Computed values

rev-vdW-DF2 run on As2S3 in P-1, +2% biaxial strain in the (001) plane, other dimensions held finished: calculated lowest direct band-gap energy E_dir = 1.872 eV; vs lab value: unstrained As2S3 (phase not stated): smallest direct gap = 2.9 eV (single crystal, optical absorption and reflectivity)
mBEEF run on RbAgHgTe2 in I-4m2 finished: calculated lowest direct band-gap energy E_dir = 0.443 eV
QSGW run on cubic BiScCa2O6 in Fm-3m, no. 225 finished: calculated lowest direct band-gap energy E_dir = 5.523 eV
vdW-DF2 run on monoclinic AlTlPAs in Cm, no. 8, in the unit cell of InAlPAs finished: calculated lowest direct band-gap energy E_dir = 0.213 eV
PBE0 run on HgPbSe2 in P-4m2, on the lattice of HgPbS2 finished: calculated lowest direct band-gap energy E_dir = 1.970 eV
rVV10 run on monoclinic C4H10N4O2 in P21/c, no. 14, under +3.6% shear between [010] and [001] finished: calculated lowest direct band-gap energy E_dir = 4.172 eV
AM05 run on ZnSiO3 in Ibam, -2% uniaxial strain along [001] finished: calculated lowest direct band-gap energy E_dir = 3.809 eV
DD-RSH-CAM run on hexagonal calcium difluoride (CaF2) in P63/mmc, no. 194, at 4 GPa finished: calculated lowest direct band-gap energy E_dir = 11.95 eV; vs lab value: CaF2 (Fm-3m) at ambient pressure: smallest direct gap = 12.1 eV (far-UV reflectance)